Computed values

formula & space group & case & method & remark & result & experimental value \\
\hline
CoAg & No. 166 & - & PET-OMat-S (machine-learned potential) & - & average volume per atom 14.5 Å^3/atom & - \\
Sn₃Ge₃N₈ & No. 146 & - & PBE & without LO-TO splitting & highest optical phonon frequency at Γ 776 cm^-1 & - \\
CoNiSi2 & P4/mmm & - & LDA & - & average volume per atom 10.4 Å^3/atom & - \\
FeCoSn₂ & No. 191 & +2.4% (0001) biaxial strain & MACE-MPA-0 (machine-learned potential) & - & average volume per atom 18.0 Å^3/atom & - \\
octalithium stannate & No. 148 & - & SevenNet-l3i5 (machine-learned potential) & - & E_f -1.87 eV per atom & - \\
Mg₇Al & No. 187 & - & PET-OMAD-S (machine-learned potential) & - & average volume per atom 21.5 Å^3/atom & - \\
Cd₆Hg₂MgZnTe₁₀ & No. 6 & +2% (001) biaxial strain, out-of-plane dimension fixed & PBE & - & E(ε) − E(0) 6.476 meV per atom; average in-plane stress (tensile positive) 1.514 GPa & - \\
AuCu & Amm2 & - & LDA & - & average volume per atom 14.7 Å^3/atom & AuCu (P4/mmm): volume = 14.39 Å³/atom (diffraction) \\
Au₂In₃Al & No. 65 & - & PBE & doubtful: it includes the strain energy of another functional's geometry & E_f -0.24 eV per atom & - \\
trimanganese tellurate & No. 148 & - & PBE+U & - & E_f -1.92 eV per atom & - \\
beta-sodium tetrahydridoborate & No. 137 & P42/nmc starting geometry & PBEsol & without LO-TO splitting & highest optical phonon frequency at Γ 2410 cm^-1 & NaBH4 (Fm-3m): highest zone-centre phonon = 2340 cm⁻¹ (powder, 295 K, Raman) \\
CrMoN₂ & No. 194 & +3.6% (0001) biaxial strain & PBEsol & - & D(E) averaged from about 0.2 eV below to about 0.2 eV above E_F 0.665 states/eV per atom; E(ε) − E(0) 46.33 meV per atom; average in-plane stress (tensile positive) 22.29 GPa & - \\
Fe2Co3Ni3 & P-4m2 & - & MACE-MPA-0 (machine-learned potential) & - & average volume per atom 11.2 Å^3/atom & - \\
Sn2S3Se & Pm & +3% biaxial strain in the (100) plane & PBE+D3(BJ) & - & d_max from Se to its first coordination shell 2.723 Å; ε_⊥ (normal to the (100) plane) -3.290 % & - \\
InB₃N₂As₂ & No. 160 & same cell size and shape as GaB₃N₂As₂ & PBEsol & doubtful & D(E) averaged from about 0.2 eV below to about 0.2 eV above E_F 0.119 states/eV per atom & - \\
R8 elemental tin & No. 148 & - & PBEsol+D3(BJ) & doubtful: it includes the strain energy of another functional's geometry & total energy with respect to the diamond structure 2.60 meV per atom & - \\
GaSbBr & No. 164 & - & LDA & - & D(E) averaged from about 0.2 eV below to about 0.2 eV above E_F 0.405 states/eV per atom & - \\
SnGeS3Se & Ima2 & - & PBE & doubtful: it includes the strain energy of another functional's geometry & E_f -0.20 eV per atom & - \\
AlCl3 & C2/m & -1.2% biaxial strain in the (001) plane & PBE+D3(BJ) & - & d_max from Cl to its first coordination shell 2.324 Å; ε_⊥ (normal to the (001) plane) 0.316 % & - \\
Pb₂SbNbO₆ & No. 38 & - & RPBE & - & conduction-band effective mass 0.61 m0 & - \\
ZrTaNb2N4 & R-3m & - & MACE-MPA-0 (machine-learned potential) & - & E_f -1.15 eV per atom & - \\
Ca₂SnGeF₈ & No. 99 & - & PET-MAD-S 1.6 (machine-learned potential) & doubtful: it includes the strain energy of another functional's geometry & E_f -3.19 eV per atom & - \\
GeBi₂Te₄ & No. 119 & - & PBEsol & - & unit cell dimension a 6.134 Å; cell parameter along the c axis 12.05 Å; density ρ 7.332 g/cc; average nearest-neighbor distance ⟨d_NN⟩ 3.002 Å & GeBi2Te4 (trigonal, R-3m): density = 7.512 g/cm³ (X-ray density) \\
SnSeTe & No. 186 & - & PBE+D3(BJ) & - & D(E) averaged from about 0.2 eV below to about 0.2 eV above E_F 0.568 states/eV per atom & - \\
ScNbInC & P-6m2 & - & LDA & - & D(E) averaged from about 0.2 eV below to about 0.2 eV above E_F 0.401 states/eV per atom & - \\
Ag3Cu3Al2 & R-3m & - & PBE & - & density ρ 7.866 g/cc; average nearest-neighbor distance ⟨d_NN⟩ 2.567 Å; unit cell dimension a 4.341 Å; cell parameter along the c axis 22.05 Å; average Ag-site bond length (8 nearest neighbors) 2.739 Å & - \\
tetragonal barium metatitanate & No. 99 & uniaxial ε_[001] = +1.6%, ε_⊥ = 0 & GW (G₀W₀@PBE) & - & theoretical lowest direct bandgap 3.967 eV & unstrained BaTiO3 (P4mm): smallest direct gap = 3.05 eV (298 K, optical absorption) \\
Mg₂AsI & No. 160 & +3% (0001) biaxial strain & LDA & without LO-TO splitting & highest optical phonon frequency at Γ 342 cm^-1 & - \\
SrSnO₂ & No. 99 & - & rVV10 & - & minimum optical phonon frequency ω_min at the Γ point (imaginary modes negative) 138.0 cm^-1 & - \\
Re₂Se₃S & - & nanosheet & PBE & - & E_f -0.25 eV per atom & - \\
Sn2GeSi3N8 & Pm & -2% biaxial strain in the (001) plane & PBEsol & - & average volume per atom 12.2 Å^3/atom & - \\
molybdenum & - & - & LDA & - & average volume per atom 15.1 Å^3/atom & volume = 15.57 Å³/atom (diffraction) \\